Calculated properties

Compound & Symmetry & System & Method & Remark & Result & observed \\
\hline
ZnIrScY & F-43m, cubic & (110) face, film 4.7 angstroms in thickness & optB88-vdW & - & WF 2.50 eV & - \\
Sn2VTiS8 & C2/m, monoclinic & neutral native Sn interstitial, periodic cell with 24 atoms & DFT-r2SCAN & - & largest host-atom relaxation distance 0.175 Å & - \\
Co & Fm-3m & - & PBEsol+SOC & - & total magnetic moment per atom 1.61 μB per atom & saturation moment per atom = 1.7 μB (fcc, bulk phase value) \\
IrCs4S2O2 & P-1, triclinic & - & HSEsol & - & total magnetic moment per atom 0.11 μB per atom & - \\
CdSn3Te4 & P4/mmm & Cu substituting for Sn (site 1 of 2), 1 in 12 & MACE-MPA-0 (machine-learned potential) & - & ΔE_sub 0.78 eV & - \\
TiPtAu & P4/nmm & (101) surface, 9.3 Å film & DFT-PBEsol & - & mean density of states in a window of roughly ±0.2 eV centred on EF 0.730 states/eV per atom & - \\
Zn2AgZr & P4/mmm, tetragonal & Al dopant on a Zn site, sublattice concentration 1/16 & DFT-HSE06 & - & mean density of states in a window of roughly ±0.4 eV centred on EF 0.443 states/eV per atom & - \\
Pt5Rh5Nb2 & C2/m, monoclinic & (100) face, film 15.6 angstroms in thickness & DFT-HSE06 & - & WF 4.56 eV & - \\
Ga8Pt6Si & R-3, rhombohedral & (10-11) face, film 11.7 angstroms in thickness & DFT-PBEsol & - & surface energy γ 1.38 J m-2 & - \\
Al2Ga2N3P & R3m, rhombohedral & (11-20) face, film 8.2 angstroms in thickness & HISS & doubtful: it includes the strain energy of another functional's geometry & surface energy γ 0.96 J m-2 & - \\
Ga2ZnCu9 & P4/mmm, tetragonal & neutral Zn vacancy, 48-atom supercell, referenced to the pure elements & PET-OMat-S (machine-learned potential) & - & ΔEf 1.38 eV & - \\
B2 CuBe & - & (110) face, film 20.7 angstroms in thickness & DFT (LDA) & - & mean density of states in a window of roughly ±0.2 eV centred on EF 0.259 states/eV per atom & - \\
Al8W3Mo3 & Amm2, orthorhombic & - & SCAN & - & mean density of states in a window of roughly ±0.4 eV centred on EF 0.617 states/eV per atom & - \\
Cs2NaVO4 & P21/m & (010) surface, 9.2 Å film & HSE03+SOC & - & ionisation energy 5.95 eV & - \\
Pt2SrSi & P3212, trigonal & - & mBEEF & - & mean density of states in a window of roughly ±0.4 eV centred on EF 0.359 states/eV per atom & - \\
Zn5SSe2Te2 & Cm, monoclinic & - & DFT (LDA) & - & calculated largest eigenvalue gap in the neighborhood of the Fermi level 0.794 eV; calculated HOMO-LUMO gap 0.794 eV & - \\
L12 Ni3Mn & - & Au dopant on a Mn site, sublattice concentration 1/8 & DFT-PBEsol & - & ΔE_sub 1.04 eV & - \\
lacunar spinel V4GeSe8 & - & - & DFT-PBEsol & - & elastic stiffness c44 48.22 GPa; maximum atom-resolved spin moment 0.970 μ_B; Poisson's ratio νH in the Hill approximation 0.248; aggregate compressional wave velocity VP 4.623 km s⁻¹; transverse sound velocity vt of the polycrystalline aggregate 2.678 km s⁻¹; Debye temperature (elastic) 329.0 K & - \\
Rb2PdP2 & Cmcm & (100) surface, 13.0 Å film & DFT-HSE06 & - & calculated band-gap energy 0.95 eV & - \\
Cd10S2Te3Se5 & Pm, monoclinic & - & DFT (LDA) & doubtful: it includes the strain energy of another functional's geometry & ΔH_mix relative to Cd5STe4 (Cm) and Cd5SSe4 (Cm) 8.399 meV per atom & - \\
Pb4SnSe4Te & Cm & - & DFT-HSE06 & - & calculated largest eigenvalue gap in the neighborhood of the Fermi level 0.666 eV; calculated HOMO-LUMO gap 0.666 eV & Pb4SnSe4Te (alloy, Fm-3m): band gap = 0.14 eV (300 K, handbook value) \\
W2Ca3N6 & - & slab model of the (101) surface, slab thickness of about 8 Å, indexed in the ordered cell, N atoms nearest the surface replaced with As & HISS & - & ionisation energy 5.58 eV & - \\
Sn2ZrSc3 & P-4m2, tetragonal & Nb dopant on a Zr site, sublattice concentration 1/4 & DFT-HSE06 & - & mean density of states in a window of roughly ±0.4 eV centred on EF 0.516 states/eV per atom & - \\
LaI3 & Cmcm, orthorhombic & nanosheet, layer count 2 & HISS & - & calculated band-gap energy 3.16 eV & bulk LaI3 (Cmcm): band gap = 3.3 eV \\